First-principles data

Crystal; Space group; Case; Method; Remark; Theoretical minimum direct energy gap [eV]; lab value
2H beta-GaSe; -; two-dimensional crystal, 2L; r2SCAN meta-GGA; -; 2.121; bulk GaSe (P63/mmc): smallest direct gap = 1.97 eV (powder, diffuse reflectance)
zinc blende OZn; -; (110)-oriented surface, film 11.3 angstroms in thickness; WC; -; 1.060; bulk OZn (zinc blende, F-43m): band gap = 3.27 eV
GaSb; -; (11-20)-oriented film, slab thickness of about 8 Å; DFT-LDA; -; 1.261; -
Al2GeO7Si; #8; (010)-oriented surface, film 7.8 angstroms in thickness; PBE0@PBE; -; 5.627; -
STeZn2; #156; (11-20)-oriented surface, film 8.1 angstroms in thickness; DFT (PBEsol); -; 1.972; -
ferroelectric LiNbO3; #161; -; HSE06@PBE; -; 5.512; smallest direct gap = 4.3 eV (single crystal, 298 K, direct transition)
Ga2SeTe; #160; -; HSE06@PBE; -; 0.694; GaTe0.5Se0.5 (alloy, monoclinic, C2/m): band gap = 1.8 eV (nanostructure, photoluminescence)
BeS2Sn; #8; two-dimensional crystal, 3L; HSE06@PBE; -; 3.012; -
O5TaV; #11; (010)-oriented surface, film 9.3 angstroms in thickness; r²SCANh; -; 2.381; -
CuPt-ordered Ga2AsSb; R3m; (11-20) surface, 8.5 Å film; DFT-LDA; -; 0.834; bulk GaAs0.5Sb0.5 (alloy, F-43m): band gap = 0.81 eV
zinc-blende GaAs; F-43m; (110) surface, 10.2 Å film; HSE06@PBE; -; 1.477; bulk GaAs (F-43m): band gap = 1.43 eV (bulk)
tetragonal YOCl; P4/nmm; -; PBE0@PBE; -; 7.458; -
GeSe4Tl2Zn; #121; (100)-oriented surface, film 11.9 angstroms in thickness; HSE06@PBE; -; 1.103; -
4H-CSi; #186; -; HSE06@PBE; -; 4.424; CSi (cubic, F-43m): smallest direct gap = 6.0 eV (300 K)
B2NP; #160; (11-20)-oriented surface, film 7.3 angstroms in thickness; DFT (PBEsol); doubtful: the gap is so narrow that the bands may be crossed or inverted; 0.722; -
MoS3SeW; #8; two-dimensional crystal, 2L; GLLB-SC; -; 1.577; -
PtSe6SnTi; #8; -; r2SCAN meta-GGA; -; 0.362; -
AsBeNa; #194; (11-20)-oriented surface, film 3.8 angstroms in thickness; DFT (PBE); -; 1.874; -
wurtzite CdS; P63mc; (11-20) surface, 8.4 Å film; PBE0@PBE; -; 3.432; bulk CdS (wurtzite, P63mc): band gap = 2.5 eV (bulk)
2H-S2Sn; #164; two-dimensional crystal, 2L; RPBE+D3(BJ); -; 1.809; bulk S2Sn (CdI2 type, P-3m1): smallest direct gap = 2.88 eV (single crystal, forbidden direct transitions, optical absorption)
InKS2; #166; (11-20)-oriented surface, film 3.9 angstroms in thickness; PBE0@PBE; -; 4.484; -
O4SiSn; #20; -; HSE06@PBE; -; 4.840; -
BiGeSbTe4; #160; two-dimensional crystal, 1L nanosheet; HSE06 hybrid DFT; -; 0.830; bulk BiGeSbTe4 (trigonal, R-3m): band gap = 0.2 eV
Bi2O3; R-3c; (0001) surface, 9.2 Å film; r2SCAN meta-GGA; -; 2.366; bulk Bi2O3 (β, tetragonal, P-421c): band gap = 2.58 eV